First-principles data

CaSb2Te4 in R-3m was studied in HSE06 hybrid DFT, where its calculated least direct gap equals 0.87 eV and its calculated band gap with spin-orbit coupling equals 0.51 eV. Within HSE06+D3, SrSnS3 in Pnma is found to have a calculated least direct gap of 1.94 eV, a calculated band gap with spin-orbit coupling of 1.63 eV, a density of 4.64 g/cm³ and an energy above competing phases of -32 meV/atom. Within HSE06 hybrid DFT, ZnCd2Hg2Se5 in I-4m2 is found to have a calculated least direct gap of 0.78 eV. Within HSE06 hybrid DFT, monoclinic LaTaO4 in P21/c is found to have a calculated least direct gap of 5.23 eV, a calculated band gap with spin-orbit coupling of 5.07 eV, a density of 7.79 g/cm³ and an energy above competing phases of -54 meV/atom. Mg3Se2S in P-3m1 was studied in HSE06 hybrid DFT, where its calculated least direct gap equals 3.71 eV and its calculated band gap with spin-orbit coupling equals 2.66 eV. Within HSE06 hybrid DFT, Cu3Er3Sb4 in I-43d (remark: 4f levels left out) is found to have a calculated least direct gap of 0.73 eV and a calculated band gap with spin-orbit coupling of 0.55 eV. Within HSE06 hybrid DFT, MgSn2O5 in Cmcm is found to have a calculated least direct gap of 3.84 eV, a density of 5.49 g/cm³ and an energy above competing phases of 46 meV/atom. VIn3O6 in R-3 was studied in r2SCANh, where its calculated least direct gap equals 1.40 eV, its density equals 6.65 g/cm³ and its energy above competing phases equals 29 meV/atom. Within HSE06 hybrid DFT, TlCsO2 in P63/mmc is found to have a calculated least direct gap of 2.24 eV and a calculated band gap with spin-orbit coupling of 2.11 eV. Within HSE06 hybrid DFT, Ba2GeN in P21/c is found to have a calculated least direct gap of 0.51 eV. Within HSE06 hybrid DFT, trigonal GST-124 is found to have a calculated least direct gap of 0.66 eV and a calculated band gap with spin-orbit coupling of 0.23 eV. Within r2SCANh, gallium mononitride is found to have a calculated least direct gap of 3.13 eV, a calculated band gap with spin-orbit coupling of 3.12 eV, a density of 6.16 g/cm³ and an energy above competing phases of -668 meV/atom. Measurements on it find a band gap of 3.36 eV (bulk), a band gap of 3.39 eV (300 K) and a density of 6.15 g/cm³ (wurtzite). nickel gallium oxide in Imma was studied in r2SCAN+U, where its calculated least direct gap equals 2.05 eV and its calculated band gap with spin-orbit coupling equals 2.05 eV. As measured, NiGa2O4 (alloy, Fd-3m) has a band gap of 3.8 eV (film, spectroscopic ellipsometry). V3ScO9 in P21/m was studied in HSE06 hybrid DFT, where its calculated least direct gap equals 4.17 eV, its density equals 3.80 g/cm³ and its energy above competing phases equals 103 meV/atom. 4BS (pentalead tetraoxide sulphate) was studied in HSE06 hybrid DFT, where its calculated least direct gap equals 3.56 eV, its density equals 7.51 g/cm³ and its energy above competing phases equals -5 meV/atom. As measured, it has a density of 8.095 g/cm³ (monoclinic, calculated from X-ray cell). Si2Se in Pmmn was studied in HSE06 hybrid DFT, where its calculated least direct gap equals 0.24 eV and its calculated band gap with spin-orbit coupling equals 0.23 eV.